iridium platinum germanide (IrPtGe₂) (P2₁/m), (0 1 0) slab, film 5.5 angstroms in thickness
functional: HISS
calculated VBM–CBM gap: 0.00 eV

strontium arsenide (Sr₂As) (I4/mmm), (1 0 0) slab, film 11.9 angstroms in thickness
functional: HSE06 hybrid DFT
calculated VBM–CBM gap: 0.00 eV

ordered Zr₂.₅Ti₀.₅Zn₂ (P4/mmm), (1 1 0) slab, film 9.2 angstroms in thickness
functional: HSE12
calculated VBM–CBM gap: 0.00 eV

BaCdOS, (11-20) film, slab thickness of about 8 Å, surface indexed in the ordered cell
functional: HSE06 hybrid DFT
calculated VBM–CBM gap: 3.23 eV

PbSnSeTe (Pmm2)
functional: M06-SX
calculated VBM–CBM gap: 0.15 eV

MgSnAt4 (C2/m)
functional: HSE06+D3
calculated VBM–CBM gap: 2.06 eV

intermetallic MgYPdAu, (110) film, approximately 12 Å thick, with Cu on the outermost Au sites
functional: r2SCAN meta-GGA
calculated VBM–CBM gap: 0.00 eV

HgZnSeTe (Pmn2₁)
functional: HSE06 hybrid DFT
calculated VBM–CBM gap: 0.50 eV

H₂InPO₅ (P-1), (1 0 0) slab, film 10.4 angstroms in thickness
functional: DFT (PBEsol)
calculated VBM–CBM gap: 1.88 eV

sellaite (MgF₂), (1 0 0) slab, film 13.9 angstroms in thickness
functional: TM
calculated VBM–CBM gap: 6.45 eV
measured: bulk MgF2 (P42/mnm): band gap = 12.4 eV (reflectance)

magnesium arsenide (MgAs₂), (001) film, roughly 8 angstroms thick
functional: HISS
calculated VBM–CBM gap: 1.76 eV

intermetallic ScZr₂Zn₆, (10-10) film, film thickness ca. 13 Å, Miller–Bravais indices {11-20} in the underlying hexagonal lattice
functional: BEEF-vdW
calculated VBM–CBM gap: 0.00 eV

CuZn2P2O8 (P-1), (001) surface, 12.3 Å film
functional: HSE06 hybrid DFT
calculated VBM–CBM gap: 3.82 eV

HfZr2N (Cmc21), (100) surface, 8.0 Å film
functional: rev-vdW-DF2
calculated VBM–CBM gap: 0.00 eV

β-FeB (Pnma), (0 0 1) slab, film 7.9 angstroms in thickness
functional: DFT-LDA
calculated VBM–CBM gap: 0.00 eV
measured: bulk FeB (Pnma): band gap = 0 eV (a metal, no gap)

HfTaSe₂Te₂ (P2/m), sheet, number of layers: 3
functional: HSEsol
calculated VBM–CBM gap: 0.00 eV

V2Ir3Al (P4/mmm)
functional: HSE06 hybrid DFT
calculated VBM–CBM gap: 0.00 eV

calcium platinum phosphide (CaPt₃P) (I4mm)
functional: HSE06 hybrid DFT
calculated VBM–CBM gap: 0.00 eV
measured: CaPt3P (antiperovskite-based tetragonal, P4/nmm): band gap = 0 eV (a metal, no gap)

NaBC (P63/mmc)
functional: r²SCAN+D3(BJ)-ATM
calculated VBM–CBM gap: 1.39 eV

niobium tin platinum selenide (NbSn₂PtSe₈) (P2/m)
functional: SCAN
calculated VBM–CBM gap: 0.00 eV

calcium platinum phosphide (CaPtP) (P-6m2), (11-20) slab, film 4.0 angstroms in thickness
functional: HSE06 hybrid DFT
calculated VBM–CBM gap: 0.00 eV

intermetallic Fe₄RuCoAl₆ (Cmmm)
functional: PBEsol+DMFT
calculated VBM–CBM gap: 0.00 eV

ordered InSe₀.₇₅S₀.₂₅ (Pm)
functional: GW (G0W0 from r²SCAN)
calculated VBM–CBM gap: 1.52 eV

Ba₂Y₂LiCuSe₆ (Pm)
functional: AM05
calculated VBM–CBM gap: 0.87 eV

calcium mercury bromide (CaHgBr₂) (R-3m), (11-20) slab, film 4.1 angstroms in thickness
functional: HSE06 hybrid DFT
calculated VBM–CBM gap: 3.80 eV

BaRuIrAs2, (100) film, about 8 Å thick, with Co for the outermost Ru
functional: r2SCAN meta-GGA
calculated VBM–CBM gap: 0.00 eV

intermetallic V₆CrMo₃Al₂ (I4mm)
functional: r2SCAN meta-GGA
calculated VBM–CBM gap: 0.00 eV

La2LuScO6 (P3m1), (11-20) surface, 3.7 Å film
functional: HSE06 hybrid DFT
calculated VBM–CBM gap: 3.81 eV

InAlSe2 (C2/c)
functional: DFT (PBEsol)
calculated VBM–CBM gap: 0.00 eV

lead ruthenium oxide (PbRu₂O₆) (P-31m)
functional: r²SCAN+rVV10
calculated VBM–CBM gap: 0.00 eV

zirconium niobium telluride (Zr₂NbTe₆) (C2/m)
functional: HSE06+D3(BJ)
calculated VBM–CBM gap: 0.00 eV

orthorhombic perovskite ScVO₃, (0 0 1) slab, film 10.0 angstroms in thickness
functional: DFT (PBEsol)
calculated VBM–CBM gap: 0.00 eV